First-principles data

| compound | space group | case | functional | remark | result | observed |
|---|---|---|---|---|---|---|
| RbZnSb | P63/mmc | - | PBEsol | - | average volume per atom 32.7 A^3/atom | - |
| SrWO4 | P2/c | - | r2SCAN | - | average volume per atom 14.0 A^3/atom | - |
| tetragonal TaNbCo$_{6}$Al$_{4}$ | I4/mmm, No. 139 | - | MACE-MPA-0 (machine-learned potential) | - | average volume per atom 12.6 A^3/atom | - |
| dehydroxylated pyrophyllite (Al$_{2}$Si$_{4}$O$_{11}$) | - | - | rVV10 | - | lowest zone-center optical phonon frequency (negative if imaginary) 72.25 cm⁻¹ | - |
| trigonal BaCdO$_{2}$ | P3$_{1}$21, No. 152 | - | HSE06 | - | E$_{f}$ -1.85 eV/atom | - |
| orthorhombic RhAl$_{3}$ | Pmmn, No. 59 | - | PBEsol | - | ρ(300 K) 17.4 uOhm cm | - |
| hexagonal GaTe | P63/mmc | +1.2% uniaxial strain along [1-100] | rVV10 | without LO-TO splitting | highest-frequency Γ mode without LO–TO splitting 264 cm⁻¹ | GaTe (P63/mmc): highest zone-centre phonon 287.1 cm⁻¹ (film, micro-Raman) |
| rhombohedral Sr$_{2}$GeI$_{6}$ | R$\bar{3}$m, No. 166 | - | optPBE-vdW | - | average electron effective mass 0.42 m0 | - |
| trigonal La$_{2}$Ir | P$\bar{3}$m1, No. 164 | - | SCAN | - | density of states within about 0.2 eV of the Fermi energy 0.677 states/eV per atom; mean carrier speed at the Fermi energy 4.613 10⁵ m/s | - |
| orthorhombic Na$_{4}$Ag$_{2}$BrCl$_{5}$ | Cmmm, No. 65 | - | r2SCAN+D3(BJ)-ATM | - | direction-averaged optical dielectric constant 3.146; directionally averaged long-wavelength refractive index 1.774 | - |
| cubic ZnSc$_{2}$O$_{4}$ | Fd$\bar{3}$m, No. 227 | - | PET-MAD-S 1.6 (machine-learned potential) | - | average volume per atom 11.8 A^3/atom | - |
| tetragonal TiPt$_{4}$Al$_{3}$ | I4/mmm, No. 139 | using the TiRu$_{4}$Al$_{3}$ cell parameters | MACE-MPA-0 (machine-learned potential) | - | lowest zone-center optical phonon frequency (negative if imaginary) 65.77 cm⁻¹ | - |
| tetragonal TaAu$_{2}$Cu | P4/mmm, No. 123 | - | PBEsol | - | lowest zone-center optical phonon frequency (negative if imaginary) 86.44 cm⁻¹ | - |
| hexagonal ScSeF | P6$_{3}$/mmc, No. 194 | - | AM05 | - | E$_{f}$ -2.58 eV/atom | - |
| tetragonal Li$_{2}$MgCdSb$_{2}$ | P$\bar{4}$m2, No. 115 | - | HSE06 | - | calculated E$_{g}$ 1.59 eV | - |
| monoclinic HfZr$_{2}$S$_{6}$ | C2/m, No. 12 | - | LDA | doubtful | average electron effective mass 0.61 m0 | - |
| Sr2CaGaN3 | P4/mmm | - | rev-vdW-DF2 | - | average volume per atom 18.4 A^3/atom | - |
| monoclinic SrCaSn$_{2}$TeS$_{3}$ | Pm, No. 6 | - | r2SCAN | - | lowest zone-center optical phonon frequency (negative if imaginary) 43.36 cm⁻¹ | - |
| rhombohedral Mg$_{2}$Cd$_{3}$S$_{5}$ | R3m, No. 160 | +1.5% (0001) biaxial strain, out-of-plane dimension fixed | HSE06 | - | calculated E$_{g}$ (direct) 2.631 eV | - |
| orthorhombic MgCd$_{2}$ZnTe$_{4}$ | Pmm2, No. 25 | - | PBEsol+U | - | mixing energy relative to Cd$_{3}$ZnTe$_{4}$ and Mg$_{3}$ZnTe$_{4}$ in the Pmm2 structure 0.214 meV atom⁻¹ | - |
| tetragonal SrFePtP$_{2}$ | I$\bar{4}$m2, No. 119 | - | MACE-MPA-0 (machine-learned potential) | - | B$_{0}$ 69 GPa | - |
| trigonal Ga$_{4}$N$_{3}$P | P3m1, No. 156 | - | rev-vdW-DF2 | - | average volume per atom 13.6 A^3/atom | - |
| Pb2GeSi2 | R-3m | - | HSE06 | doubtful: it includes the strain energy of another functional's geometry | E$_{f}$ 0.30 eV/atom | - |
| cubic Pd$_{2}$AgSn | Fm$\bar{3}$m, No. 225 | - | PBEsol | without LO-TO splitting | highest-frequency Γ mode without LO–TO splitting 174 cm⁻¹ | - |